DFT results

With r²SCAN+rVV10, we obtain for perovskite YGaO₃ (Pnma) a calculated largest gap near E_F of 4.875 eV and a calculated E_LUMO − E_HOMO of 4.875 eV. Calculations on Mg substituting for Li in LiInP2O7 (P21) (1 in 6) with HSE06 yield a calculated largest gap near E_F of 3.909 eV, a calculated E_LUMO − E_HOMO of 1.348 eV, a M_tot per cell of 1 μB and a highest spin moment of any atom of 0.302 μB. Calculations on Si substituting for B in LiCa4B3N6 (Im-3m) (1 in 6) with HSE06 yield a calculated largest gap near E_F of 1.463 eV, a calculated E_LUMO − E_HOMO of 1.463 eV, a M_tot per cell of 1 μB and a highest spin moment of any atom of 0.151 μB. With HSE06, we obtain for an In-for-Si substitution in sinoite (Si₂N₂O) (1/16 substitution) a calculated largest gap near E_F of 5.654 eV and a calculated E_LUMO − E_HOMO of 0.000 eV. With DD-r²SCANH, we obtain for an Ir-for-Sr substitution in cubic perovskite SrSiO₃ (1/8 substitution) a calculated largest gap near E_F of 4.471 eV, a calculated E_LUMO − E_HOMO of 4.471 eV, a M_tot per cell of 3 μB and a highest spin moment of any atom of 2.489 μB. Calculations on a Zn-for-Li substitution in trigonal KLi₂AcBi₂ (P3̄m1) (1/8 substitution) with HSE06 yield a calculated largest gap near E_F of 0.436 eV and a calculated E_LUMO − E_HOMO of 0.000 eV. With HSE06, we obtain for Se substituting for Br (site 1 of 3) in CsInBr3 (P-1) (1 in 18) (remark: doubtful) a calculated largest gap near E_F of 1.278 eV. Calculations on a neutral Re-on-S antisite (site 4 of 4) in W2VReS8 (Imm2) (24-atom cell) with rVV10 yield a calculated largest gap near E_F of 0.238 eV and a calculated E_LUMO − E_HOMO of 0.238 eV. With LDA, we obtain for a Te-for-Si substitution in chalcopyrite CdSiP₂ (1/10 substitution) a calculated largest gap near E_F of 0.597 eV and a calculated E_LUMO − E_HOMO of 0.545 eV. Experiment gives undoped CdSiP2 (I-42d) a band gap of 2.2 eV. Calculations on a neutral missing In atom (site 2 of 2) in monoclinic ordered Sc₀.₃₇₅In₀.₃₇₅Ga₀.₂₅N (P2/m) (32-atom supercell) with HSE06 yield a calculated largest gap near E_F of 0.951 eV, a calculated E_LUMO − E_HOMO of 0.000 eV and a highest spin moment of any atom of 0.367 μB. Calculations on a neutral missing Ge atom (site 2 of 2) in monoclinic ordered Hf₀.₅Ti₀.₅GeO₄ (P2) (24-atom supercell) with PBEsol yield a calculated largest gap near E_F of 2.413 eV and a calculated E_LUMO − E_HOMO of 0.000 eV. With revM06, we obtain for a neutral Zn vacancy in ZnO (Pbca) (32-atom cell) a calculated largest gap near E_F of 2.021 eV, a M_tot per cell of 2 μB and a highest spin moment of any atom of 0.631 μB. Experimentally, undoped ZnO (phase not stated) has a band gap of 3.44 eV (direct, extrapolated to 0 K).